DFT results

| Formula | Symmetry | System | lab value | Theory | Remark | Calculated band gap [eV] |
|---|---|---|---|---|---|---|
| Janus SnSSe | - | free-standing 2D crystal, 1-layer | SnSSe (alloy, P-3m1): band gap = 1.59 eV (nanostructure, diffuse reflectance) | DFT-LDA | - | 0.79 |
| B3NP2 | Imm2 | - | - | HSE06@PBE | - | 1.52 |
| ZrTi | P-3m1 | (10-10) surface, 5.3 Å slab | - | DFT (PBEsol) | - | 0.00 |
| PtAsF | P3m1 | - | - | HSE06@PBE | - | 0.89 |
| corundum-type gallium sesquioxide | - | - | band gap = 5.1 eV (α, corundum) | HSE06@PBE | - | 4.00 |
| rhombohedral tungsten(IV) sulfide | - | - | optical gap = 2.07 eV (3R) | HSE06@PBE | - | 1.35 |
| GeSiO4 | I4_1md | (110) surface, 4.3 Å slab | - | PBE+D3 | - | 3.13 |
| B1 lithium chloride | - | - | band gap = 9.5 eV (approximate, exciton absorption not clearly separated, optical absorption) | revTPSS | - | 6.75 |
| α-plumbous oxide | P4/nmm | free-standing 2D crystal, 1-layer | bulk PbO (tetragonal alpha-PbO (litharge), P4/nmm): band gap = 1.8 eV (single crystal, reflectivity) | HSE06@PBE | - | 3.63 |
| Cs2PO3F (caesium monofluorophosphate) | Pnma | - | - | DFT-LDA | - | 4.36 |
| SnGeSe4 | C2/m | - | - | r2SCAN meta-GGA | - | 0.25 |
| Pb3SeTe2 | P-3m1 | (10-10) surface, 7.9 Å film | - | HSE06@PBE | - | 1.08 |
| Ga3Al2As5 | Imm2 | (100) surface, 8.1 Å slab | Al0.40Ga0.60As (alloy, F-43m): band gap = 1.92 eV (film, 296 K, band-edge photoluminescence peak energy, composition by AES) | DFT (PBE) | - | 1.16 |
| Fe (elemental iron) | Fm-3m | (110) surface, 8.4 Å slab | bulk Fe (Im-3m): band gap = 0 eV (a metal, no gap) | revPBE | doubtful | 0.00 |
| VPt2Se6 | C2/m | - | - | r2SCAN+rVV10 | doubtful: the cell's symmetry or starting geometry may have kept it from a lower structure | 0.00 |
| BaSrF2Cl2 | Imma | (110) surface, 4.3 Å slab | - | HSE06@PBE | - | 6.81 |